tetragonal ZnMgF4 (P-421m)
functional: MS2
calculated lowest direct bandgap: 5.152 eV

monoclinic PtTaSe4 (P2/m)
functional: PBE+D3(BJ)
cell volume per atom: 21.7 Å^3/atom

tetragonal TiWO4 (I-4m2), biaxially strained by -1% in the (001) plane
functional: DFT (PBE)
a: 3.891 Å
c: 8.742 Å
crystal density: 7.420 g/cc
mean NN distance: 1.948 Å
minimum first-shell coordination distance d_min of W: 1.946 Å
longest W bond length in the first coordination shell: 2.064 Å

hcp Al (P63/mmc)
functional: revTPSS
DOS near EF (about ±0.2 eV): 0.415 states/eV per atom
Fermi-surface average of vF: 14.63 10⁵ m/s

Ta2GeSi3 (Amm2)
functional: LDA (VWN)
DOS near EF (about ±0.2 eV): 0.281 states/eV per atom

orthorhombic Fe2Tb3GeSi (Pbcm)
functional: DFT (PBE)
a: 5.581 Å
b lattice parameter: 7.809 Å
c: 12.67 Å

rocksalt ScN (Fm-3m), biaxially strained by +1.5% in the (001) plane
functional: DFT (PBE)
crystal density: 4.176 g/cc
mean NN distance: 2.237 Å
minimum first-shell coordination distance d_min of N: 2.237 Å
longest N bond length in the first coordination shell: 2.289 Å
strain component in the direction normal to (001): -0.795 %
expt.: unstrained ScN (B1, Fm-3m): density 4.21 g/cm³

zincblende InP
functional: DFT (PBE)
remark: without LO-TO splitting
top zone-centre optical mode: 286 1/cm
expt.: highest zone-centre phonon 302 cm⁻¹ (zinc blende, confocal micro-Raman)

Hf3Ge3Si6N16 (P1)
functional: DFT (PBEsol)
electron band mass: 0.48 m₀

rhombohedral Ni8YEuMg2 (R3m)
functional: PBE+U
total magnetic moment per atom: 0.45 μB/atom

hexagonal Mo2SeTe3 (P-6m2)
functional: rev-vdW-DF2
hole effective mass mh* harmonically averaged over directions: 1.473 m₀

tetragonal HgCu2Cl4 (I-42m)
functional: DFT (PBEsol)
lowest zone-center optical phonon frequency (negative if imaginary): 30.02 1/cm

cubic Mn2Y2O7 (Fd-3m), biaxially strained by -0.75% in the (001) plane
functional: DFT (PBEsol)
remark: doubtful
hole effective mass mh* harmonically averaged over directions: 1.913 m₀

Cr6CoCu (P-6m2), on the lattice of V6CoCu
functional: DFT (PBE)
mean NN distance: 2.491 Å
mean Cr-site bond distance (CN = 12): 2.635 Å

tetragonal ZrTi3CrN5 (I4mm), biaxially strained by -1.6% in the (001) plane
functional: HSE06 hybrid DFT
calculated bandgap energy: 0.00 eV

Ge3C (P3m1)
functional: DFT (PBE)
lowest zone-center optical phonon frequency (negative if imaginary): 51.61 1/cm

InAgAu2Sn2 (Immm), on the lattice of InCuAu2Sn2
functional: DFT (PBEsol)
DOS near EF (about ±0.2 eV): 0.372 states/eV per atom

rhombohedral CrTlS2 (R3m)
functional: revPBE
total magnetic moment per atom: 0.71 μB/atom
expt.: CrTlS2 (phase not stated): saturation moment per atom 0.497 μB (powder, 3 K)

InGa3N4 (Cm), +1% biaxial strain in the (100) plane, other dimensions held
functional: HSE06@PBE
calculated lowest direct bandgap: 1.843 eV
expt.: InGa3N4 (alloy, P63mc): band gap 2.55 eV (film, 105 nm, 295 K, optical transmission)

trigonal Al5BN6 (P3m1), at 7.5 GPa
functional: rev-vdW-DF2
calculated lowest direct bandgap: 4.521 eV

tetragonal ZnSn2CaSe4 (P4mm)
functional: WC
DOS near EF (about ±0.2 eV): 0.214 states/eV per atom

monoclinic InSc2Y2N5 (C2/m)
functional: DFT-LDA
a: 10.74 Å
b lattice parameter: 3.282 Å
c: 8.049 Å
crystal density: 6.041 g/cc
mean NN distance: 2.267 Å
interaxial angle β in the conventional cell: 118.7 degrees

monoclinic HgMgS10 (C2/m)
functional: PBE+D3(BJ)
ΔEf: -0.12 eV atom⁻¹

LaAl3O6 (R3), on the lattice of InAl3O6
functional: DFT (PBEsol)
calculated lowest direct bandgap: 4.815 eV

orthorhombic In7P6As (Imm2), [001] axis strained uniaxially by -1%
functional: DFT (PBE)
a: 4.250 Å
b lattice parameter: 29.74 Å
c: 5.922 Å
crystal density: 4.723 g/cc
mean NN distance: 2.581 Å
minimum first-shell coordination distance d_min of P: 2.572 Å

rhombohedral SnPbAs2 (R3m)
functional: HSE06@PBE
remark: doubtful: the step to a band edge, which was taken from another method's bands, may not hold here
calculated lowest direct bandgap: 0.793 eV

HfZrGe2O8 (C2/m), +1.5% uniaxial strain along [010]
functional: MACE-MPA-0 (machine-learned potential)
total energy per atom referenced to zero strain: 2.188 meV/atom
uniaxial normal stress (compression negative): 4.063 GPa

monoclinic Ag2GeO2 (C2/c), [001] axis strained uniaxially by +1%
functional: MACE-MPA-0 (machine-learned potential)
cell volume per atom: 16.5 Å^3/atom

orthorhombic AlNi (Pnma)
functional: DFT-LDA
calculated bandgap energy: 0.00 eV
expt.: AlNi (CsCl structure, Pm-3m): band gap 0 eV (metallic, no gap)

monoclinic NaSb (P21/c)
functional: PET-OMat-S (machine-learned potential)
ΔEf: -0.32 eV atom⁻¹
expt.: formation enthalpy -0.343 eV/atom (monoclinic, 298 K)

monoclinic GaMnSe2Cl (P2/m)
functional: DFT (PBE)
remark: not the ground state
DOS near EF (about ±0.2 eV): 0.179 states/eV per atom
spin polarization around the Fermi energy: 20.25 %
maximum atom-resolved spin moment: 4.290 μB

trigonal K2GeF6, [0001] axis strained uniaxially by -1%
functional: DFT (PBEsol)
a: 5.639 Å
c: 4.597 Å
crystal density: 3.474 g/cc
mean NN distance: 2.043 Å
minimum first-shell coordination distance d_min of F: 1.820 Å
longest F bond length in the first coordination shell: 1.820 Å
expt.: unstrained K2GeF6 (P-3m1): a = 5.62, c = 4.65 Å (X-ray diffraction), density 3.32 g/cm³